First-principles data

α-Na<sub>2</sub>IrO<sub>3</sub> by DFT-r2SCAN -> E<sub>form</sub> -1.37 eV per atom
Tl<sub>4</sub>Nb<sub>2</sub>S<sub>11</sub> (No. 2) by optB88-vdW -> E<sub>form</sub> -0.63 eV per atom
Ba3MgTa2O9 (P-3m1) by r2SCAN+D3 -> E<sub>form</sub> -3.36 eV per atom
CsBi<sub>4</sub>Te<sub>6</sub> (No. 12) by revPBE (remark: it relaxed far from the starting structure) -> E<sub>form</sub> -0.38 eV per atom
B1 PbTe by DFT-r2SCAN -> E<sub>form</sub> -0.50 eV per atom [experiment: formation enthalpy = -70.7 kJ/mol (298 K)]
zircon-type ScPO<sub>4</sub> (No. 141) by SCAN -> E<sub>form</sub> -3.21 eV per atom
CdSb-type ZnSb by BLYP -> E<sub>form</sub> -0.06 eV per atom [experiment: formation enthalpy = -3.6 kcal/mol (298 K)]
Ba2 Cu1 O6 Te1 (C2/m, #12) by PBE0 -> E<sub>form</sub> -1.88 eV per atom
Pb<sub>5</sub>Ge<sub>3</sub>O<sub>11</sub> (No. 143) by DFT-r2SCAN -> E<sub>form</sub> -1.55 eV per atom
chalcostibite CuSbS2 (Pnma) by DFT-r2SCAN -> E<sub>form</sub> -0.32 eV per atom [experiment: formation enthalpy = -0.3288 eV/atom (powder, 298 K, EMF with a Cu+ solid electrolyte)]
TbMnO3 (Pnma) by vdW-DF3-opt2 -> E<sub>form</sub> -2.88 eV per atom
KB<sub>3</sub>O<sub>5</sub> (No. 14) by SCAN -> E<sub>form</sub> -2.62 eV per atom [experiment: K2B6O10 (phase not stated): formation enthalpy = -1107.4 kcal/mol (polycrystal, 298 K, solution calorimetry)]
scheelite-type BaMoO<sub>4</sub> by r2SCAN+rVV10 -> E<sub>form</sub> -2.79 eV per atom [experiment: formation enthalpy = -1548 kJ/mol]
orthorhombic LaInO<sub>3</sub> (No. 62) by DFT-PBE -> E<sub>form</sub> -2.49 eV per atom
cyanospinel K<sub>2</sub>Hg(CN)<sub>4</sub> by rVV10 -> E<sub>form</sub> 0.01 eV per atom [experiment: formation enthalpy = -32.2 kJ/mol]
ZrIrSn (No. 190) by PET-MAD (a learned potential that was trained on r2SCAN), at its own relaxed structure and not DFT's -> E<sub>form</sub> -0.83 eV per atom
CoPS<sub>3</sub> (No. 12) by DFT-PBE -> E<sub>form</sub> -0.24 eV per atom
Ba<sub>4</sub>Au<sub>3</sub>Ge<sub>20</sub> (No. 223) by r2SCAN+D3 -> E<sub>form</sub> -0.37 eV per atom
spinel LiTi2O4 (Fd-3m) by vdW-DF2 -> E<sub>form</sub> -3.17 eV per atom
olivine Co<sub>2</sub>SiO<sub>4</sub> by r2SCAN+D4 -> E<sub>form</sub> -1.95 eV per atom [experiment: formation enthalpy = -353 kcal/mol (single crystal, 298 K)]
α-Li<sub>2</sub>IrO<sub>3</sub> (No. 12) by DFT-r2SCAN -> E<sub>form</sub> -1.55 eV per atom
rhombohedral Sb2Te3 (R-3m) by vdW-DF2 -> E<sub>form</sub> -0.10 eV per atom [experiment: formation enthalpy = -0.121 eV/atom (reduced to 298 K from high-temperature data, EMF)]
thenardite-type Cd<sub>2</sub>SiO<sub>4</sub> by vdW-DF2 -> E<sub>form</sub> -2.00 eV per atom
InF<sub>3</sub> (No. 167) by LAK -> E<sub>form</sub> -2.99 eV per atom [experiment: formation enthalpy = -1189.9 kJ/mol (298 K)]